Calculated properties

According to DFT-r2SCAN, the (11-20) surface of Ir3Co (P-6m2) (5.4 Å film) has a density of states N(E) averaged over approximately E<sub>F</sub> ± 0.2 eV of 1.176 states/eV per atom, a spin polarization near the Fermi level of -5.05 % and a highest spin moment of any atom of 2.212 Bohr magnetons.
At the DFT-r2SCAN level, Au substituting for Zn in rhombohedral BaIrNiZn (R3m) (site fraction 1/8) shows a substitutional energy of 0.25 eV.
At the DFT-PBEsol level, the (101) surface of Y2Pd2Al (P4/mbm) (11.7 Å film) shows a density of states N(E) averaged over approximately E<sub>F</sub> ± 0.2 eV of 0.665 states/eV per atom.
According to r2SCAN+rVV10, the (10-10) facet of hexagonal MgSc<sub>2</sub>N (P6<sub>3</sub>/mmc) (t<sub>film</sub> = 11.1 Å) has a WF of 3.21 eV.
At the DFT-r2SCAN level, Cu substituting for Ga (site 2 of 2) in monoclinic gallium(III) selenide (site fraction 1/12) (remark: doubtful) shows a total magnetization of the cell of 0.110 Bohr magnetons and a highest spin moment of any atom of 0.112 Bohr magnetons.
According to DFT-HSE06, the (100) facet of orthorhombic strontium arsenide (Sr<sub>3</sub>As<sub>2</sub>) (Immm) (t<sub>film</sub> = 6.8 Å) has a calculated band-gap energy of 0.00 eV.
According to r2SCAN+SOC, As substituting for Sb (4-fold site) in tetragonal Y<sub>2</sub>Ni<sub>4</sub>GeSb<sub>3</sub> (P-4m2) (site fraction 1/12) has a density of states N(E) averaged over approximately E<sub>F</sub> ± 0.4 eV of 0.459 states/eV per atom.
According to vdW-DF3-opt1, a (010) film of Co<sub>2</sub>Ge<sub>3</sub> (≈10-Å-thick layer) has a WF of 4.66 eV.
According to BEEF-vdW, orthorhombic V<sub>3</sub>Ni<sub>5</sub> (Pbam) has a density of states N(E) averaged over approximately E<sub>F</sub> ± 0.4 eV of 1.070 states/eV per atom.
At the DFT-r2SCAN level, the (001) facet of orthorhombic MgRh<sub>2</sub>Si (Cmcm) (t<sub>film</sub> = 14.0 Å) shows a surface energy σ of 2.02 J/m2.
According to DFT-r2SCAN, a neutral Ir vacancy defect (next to 8 Al, 3 Cu and 3 Ir) in orthorhombic IrNi<sub>2</sub>CuAl<sub>4</sub> (Pmm2) (32-site supercell) has a density of states N(E) averaged over approximately E<sub>F</sub> ± 0.4 eV of 0.323 states/eV per atom.
According to PBEsol+DMFT, Ti substituting for Ru in RuAl2 (Fddd) (1 in 8) has a maximum dynamically screened moment of a d shell in the paramagnetic state of 0.916 Bohr magnetons and a max. instantaneous d moment of 1.832 Bohr magnetons.
According to DFT-PBEsol, copper substituting for beryllium (Cu_Be) in BeAg2SnSe4 (beryllium silver tin selenide) (I-42m, no. 121) (1 in 4) has a density of states N(E) averaged over approximately E<sub>F</sub> ± 0.4 eV of 0.280 states/eV per atom.
According to HISS, the (100) facet of orthorhombic Si<sub>2</sub>CSn (Fmm2) (t<sub>film</sub> = 9.2 Å) has a calculated band-gap energy of 1.39 eV.
At the DFT-HSE06 level, Ga substituting for Si (next to 7 Co and 1 Pt) in trigonal Co<sub>3</sub>Pt<sub>2</sub>NiSi<sub>3</sub> (P3m1) (site fraction 1/12) shows a density of states N(E) averaged over approximately E<sub>F</sub> ± 0.4 eV of 0.306 states/eV per atom.
Experiment gives Cu2MnSiS4 (Pmn21) an ordered moment of 4.1 μB (for Mn, give or take 0.1, at 2 K, by neutron diffraction, on a powder). According to RS-DDH, tetragonal Cu<sub>2</sub>MnSiS<sub>4</sub> (I-42m) has a calculated widest DOS gap near the Fermi level E<sub>F</sub> of 2.178 eV, a calculated E<sub>gap</sub> (HOMO-LUMO) of 2.178 eV and a highest spin moment of any atom of 4.397 Bohr magnetons.
At the DFT-PBEsol level, a neutral S-on-Ge antisite (site 7 of 7) in monoclinic Ge<sub>7</sub>S<sub>2</sub>SeTe<sub>4</sub> (Cm) (42-site supercell) shows an average outward movement of the atoms coordinating the defect site of 0.031 Å and a largest displacement of a host atom of 0.273 Å.
According to MACE-MPA-0 (machine-learned potential), orthorhombic In<sub>4</sub>GaP<sub>4</sub>As (Imm2) has a mean atomic volume of 26.0 Å³ per atom.
At the DFT-r2SCAN level, Mn substituting for W in ReO3-type tungsten trioxide (site fraction 1/8) shows a total magnetization of the cell of 4.993 Bohr magnetons and a highest spin moment of any atom of 2.570 Bohr magnetons.
At the DFT-r2SCAN level, the (001) facet of tetragonal Ta<sub>2</sub>Ru (I4/mmm) (t<sub>film</sub> = 14.5 Å) shows a surface energy σ of 3.86 J/m2.
According to DFT-r2SCAN, the (11-20) surface of Y2TeS (P63/mmc) (8.0 Å film) has a WF of 2.98 eV.
According to DFT-HSE06, the (11-20) facet of trigonal Sr<sub>6</sub>Pt<sub>2</sub>Pd (P-31m) (t<sub>film</sub> = 11.0 Å) has a WF of 2.51 eV.
At the GAM level, the (110) facet of tetragonal RuNi<sub>4</sub>Al<sub>5</sub> (P4/mmm) (t<sub>film</sub> = 6.2 Å) (remark: doubtful: it includes the strain energy of another functional's geometry) shows a surface energy σ of 2.28 J/m2.
According to PBEsol+DMFT, hexagonal La<sub>2</sub>Ni<sub>2</sub>AsP (P-6m2) has a maximum dynamically screened moment of a d shell in the paramagnetic state of 0.052 Bohr magnetons, a max. instantaneous d moment of 0.999 Bohr magnetons and a quasiparticle mass renormalization of 1.139.